{"compound": "SnPtS2Se2", "space_group": "C2", "method": "DFT (r2SCAN)", "lattice parameter a [Å]": 8.353, "lattice parameter b [Å]": 8.719, "lattice constant c [Å]": 4.998, "conventional unit cell angle β [degrees]": 121.5}
{"compound": "CaFeO2Cl", "space_group": "C2/m", "lab value": "a = 9.969, b = 3.811, c = 8.735 Å (single crystal, 295 K, single-crystal X-ray diffraction, on the paper's own axes)", "method": "DFT (r2SCAN)", "remark": "not the ground state", "lattice parameter a [Å]": 10.06, "lattice parameter b [Å]": 3.821, "lattice constant c [Å]": 8.744}
{"compound": "CaLa2ThN4", "space_group": "I4/mmm", "system": "Lu(Th) defect, 1 out of 4", "method": "DFT (r2SCAN)", "lattice parameter a [Å]": 5.120, "lattice constant c [Å]": 10.63, "average nearest-neighbor distance at the 6-coordinate dopant site [Å]": 2.486, "change in average atomic volume [%]": -2.016}
{"compound": "RuCuAl2", "space_group": "Fm-3m", "system": "Ge(Al) defect, 1 out of 16", "method": "DFT (r2SCAN)", "lattice parameter a [Å]": 5.942, "average nearest-neighbor distance at the 8-coordinate dopant site [Å]": 2.548, "change in average atomic volume [%]": 0.366}
{"compound": "Ti2Mo6CN3", "space_group": "C2", "method": "DFT (r2SCAN)", "lattice parameter a [Å]": 6.007, "lattice parameter b [Å]": 7.942, "lattice constant c [Å]": 6.032}
{"compound": "LaTaN2O", "space_group": "Fmm2", "system": "C(N) defect (4-fold site), 1 out of 12", "method": "DFT (r2SCAN)", "lattice parameter a [Å]": 7.942, "lattice parameter b [Å]": 8.203, "lattice constant c [Å]": 8.175, "average nearest-neighbor distance at the 2-coordinate dopant site [Å]": 2.116, "change in average atomic volume [%]": 0.671}
{"compound": "Mg3Ga2Si3N8", "space_group": "P-4", "method": "DFT (r2SCAN)", "lattice parameter a [Å]": 4.512, "lattice constant c [Å]": 8.476}
{"compound": "Zn5SSe2Te2", "space_group": "Cm", "method": "DFT (r2SCAN)", "lattice parameter a [Å]": 13.57, "lattice parameter b [Å]": 4.104, "lattice constant c [Å]": 10.03}